Task: estimate the r2SCAN meta-GGA result for Co2TiGa (Fm-3m).
Answer: average volume per atom 12.3 Å³/atom
Experimentally, it has a volume of 12.47 Å³/atom (diffraction).

Task: estimate the r²SCAN+rVV10 result for Si2C2H (P-3m1).
Answer: average volume per atom 10.2 Å³/atom

Q: What does r2SCAN meta-GGA give for NbFeGe2 (Pbam)?
A: The average volume per atom is 14.7 Å³/atom.

Q: What does r2SCAN meta-GGA give for TiCoAs (Pnma)?
A: The average volume per atom is 13.3 Å³/atom.

Task: estimate the r2SCAN meta-GGA result for calcite CaCO3 (R-3c).
Answer: average volume per atom 12.3 Å³/atom
Measurements on CaCO3 (R-3c) find a volume of 12.20 Å³/atom (diffraction).

Task: estimate the r2SCAN meta-GGA result for tetragonal Co3Ni (#129).
Answer: average volume per atom 10.7 Å³/atom

Q: What does HSE06+D3 give for rhombohedral BaC2 (#166)?
A: The average volume per atom is 18.4 Å³/atom.

Q: What does r²SCAN+rVV10 give for ThSbF (P-6m2)?
A: The average volume per atom is 22.8 Å³/atom.

Task: estimate the r²SCAN+rVV10 result for cubic Au (#213).
Answer: average volume per atom 17.8 Å³/atom
Measurements on Au (Fm-3m) find a volume of 16.88 Å³/atom (293 K, diffraction).

Task: estimate the r2SCAN meta-GGA result for hexagonal K4Mo14N21 (#174).
Answer: average volume per atom 12.5 Å³/atom

Task: estimate the r2SCAN meta-GGA result for orthorhombic V3AsN (#63).
Answer: average volume per atom 12.1 Å³/atom

Task: estimate the r²SCAN+rVV10 result for orthorhombic TlF3 (#62).
Answer: average volume per atom 12.2 Å³/atom
Measurements on TlF3 (Pnma) find a volume of 12.40 Å³/atom (diffraction).

Task: estimate the r2SCAN meta-GGA result for infinite-layer BaFeO2.
Answer: average volume per atom 15.6 Å³/atom

Q: What does r2SCAN meta-GGA give for MnN (I4/mmm)?
A: The average volume per atom is 11.1 Å³/atom.

Q: What does r2SCAN meta-GGA give for monoclinic Sr2Lu4Si9CN16 (#8)?
A: The average volume per atom is 12.3 Å³/atom.

Task: estimate the r2SCAN meta-GGA result for monoclinic BiBeO(PO4) (#14).
Answer: average volume per atom 11.6 Å³/atom

Q: What does r²SCAN+rVV10 give for monoclinic ZnB2O4 (#7)?
A: The average volume per atom is 8.3 Å³/atom.

Q: What does r²SCAN+U give for orthorhombic SrNiO2 (#59)?
A: The average volume per atom is 13.2 Å³/atom.
Experiment gives SrNiO2 (Cmcm) a volume of 14.34 Å³/atom (diffraction).

Q: What does r2SCAN meta-GGA give for tetragonal AgCu4I5 (#82)?
A: The average volume per atom is 28.8 Å³/atom.

Task: estimate the r²SCAN+U result for trigonal Ca5ZnFe6Te6O36 (#143).
Answer: average volume per atom 12.4 Å³/atom

Q: What does r2SCAN meta-GGA give for orthorhombic TaW2Mo (#51)?
A: The average volume per atom is 16.3 Å³/atom.

Q: What does r2SCAN meta-GGA give for RhCu7Al6 (P3m1)?
A: The average volume per atom is 13.3 Å³/atom.

Q: What does r²SCAN+rVV10 give for dhcp La (P63/mmc)?
A: The average volume per atom is 36.0 Å³/atom.
As measured, La (P63/mmc) has a volume of 37.42 Å³/atom (diffraction).

Q: What does r2SCAN meta-GGA give for trigonal ScGaB (#164)?
A: The average volume per atom is 14.7 Å³/atom.